At the r2SCAN meta-GGA level, Hf<sub>2</sub>Rh<sub>3</sub>Sn<sub>2</sub> (space group R3m) shows a formation energy per atom of -0.84 eV per atom.
According to r2SCAN meta-GGA, ZrNi<sub>5</sub> (space group Cmmm) has a formation energy per atom of -0.21 eV per atom. Experiment gives ZrNi5 (F-43m) a formation enthalpy of -209.9 kJ/mol, or -0.3625 eV/atom (powder, calorimetry).
According to r2SCAN meta-GGA, Ti<sub>4</sub>Ta<sub>2</sub>NbMo<sub>2</sub> (space group P-1) has a formation energy per atom of -0.04 eV per atom.
At the r2SCAN meta-GGA level, Pd<sub>3</sub>Pt<sub>2</sub>Zn<sub>3</sub> (space group Immm) shows a formation energy per atom of -0.46 eV per atom.
At the r2SCAN meta-GGA level, CuIn (space group Cmcm) shows a formation energy per atom of 0.02 eV per atom.
At the r2SCAN meta-GGA level, LaPd<sub>2</sub>SnP (space group P4/nmm) shows a formation energy per atom of -1.01 eV per atom.
At the r2SCAN meta-GGA level, Ti5TaAl2 (space group Pbam) shows a formation energy per atom of -0.25 eV per atom.
At the r2SCAN meta-GGA level, SrPd<sub>2</sub>Zn<sub>9</sub> (space group I4<sub>1</sub>/amd) shows a formation energy per atom of -0.36 eV per atom.